DFT results

sodium metaborate [Cmc2_1], +1.5% strain applied along the [010] axis | PET-OMat-S+D3(BJ) (machine-learned potential) (remark: doubtful: it relaxed to a cell whose proportions differ from the given one's by over 8%) | volume per atom 12.7 Å³ per atom [experiment: unstrained NaBO2 (R-3c): volume 11.08 Å³/atom (diffraction)]
Hf2Nb2CN3 [P-3m1] | OFR2 | E_form -1.39 eV atom⁻¹
SnSi3O8 [Cmmm] | PBEsol | volume per atom 8.9 Å³ per atom
Ga3Ni2Co [P4/mmm], 4 GPa | PBEsol | volume per atom 11.5 Å³ per atom
ordered MnSe0.125Te0.875 [P3m1], using the Zn8SeTe7 cell parameters | PET-OMat-S (machine-learned potential) (remark: without LO-TO splitting) | highest phonon wavenumber at q = 0 (without LO–TO splitting) 227 cm^-1
AgCu2I4 [P-42m], +2.4% biaxial strain in the (001) plane | GFN1-xTB (tight binding) | volume per atom 33.7 Å³ per atom
Pd2ZrMg [I4/mmm] | HSE06 | calculated band gap E_g 0.00 eV
OsRbF6 [R-3m] | HSE06 | calculated band gap E_g 3.66 eV